DFT results

monoclinic TlGaSe2; DFT-r2SCAN; r2SCAN-calculated ε_inf: 7.46 [experiment: electronic permittivity = 7.84 (in the basal plane, 300 K, Wemple-DiDomenico fit to the visible and near-infrared index)]
ZnAl2Se4 [I4122]; DFT-r2SCAN; r2SCAN-calculated ε_inf: 4.74
monoclinic Ge3N4 [Cm, monoclinic]; DFT-r2SCAN; r2SCAN-calculated ε_inf: 6.67
monoclinic Na15CaIn4O9F11 [Pm, monoclinic]; DFT-r2SCAN; r2SCAN-calculated ε_inf: 2.60
CaB2O4 [P21/c]; DFT-r2SCAN; r2SCAN-calculated ε_inf: 3.02
hexagonal ScF3 [P6/mmm, hexagonal]; DFT-r2SCAN; r2SCAN-calculated ε_inf: 2.01
tetragonal LiAlGeSe4 [I-4, tetragonal]; DFT-r2SCAN; r2SCAN-calculated ε_inf: 5.44
rhombohedral BaO [R-3, rhombohedral]; DFT-r2SCAN; r2SCAN-calculated ε_inf: 3.09 [experiment: BaO (rocksalt, Fm-3m): electronic permittivity = 3.83]
rhombohedral BeGeO3 [R-3c, rhombohedral]; DFT-r2SCAN; r2SCAN-calculated ε_inf: 3.75
Ca4P2O [I4/mmm]; DFT-r2SCAN; r2SCAN-calculated ε_inf: 6.49
K2O [Pnma]; DFT-r2SCAN; r2SCAN-calculated ε_inf: 3.02
MgAl2O4 [C2/m]; DFT-r2SCAN; r2SCAN-calculated ε_inf: 2.60 [experiment: MgAl2O4 (Fd-3m): electronic permittivity = 3 (square of refractive index)]
orthorhombic Al2O3 [Cmc2_1, orthorhombic]; DFT-r2SCAN; r2SCAN-calculated ε_inf: 2.44 [experiment: Al2O3 (sapphire, R-3c): electronic permittivity = 3.071 (single crystal, extrapolated from visible refractive index, refractive index dispersion)]
rhombohedral Ga2TeSe [R3m, rhombohedral]; DFT-r2SCAN; r2SCAN-calculated ε_inf: 7.87
tetragonal GeS2 [I-4, tetragonal]; DFT-r2SCAN; r2SCAN-calculated ε_inf: 3.61
cubic NaNbO3 [Fd-3m, cubic]; DFT-r2SCAN; r2SCAN-calculated ε_inf: 4.55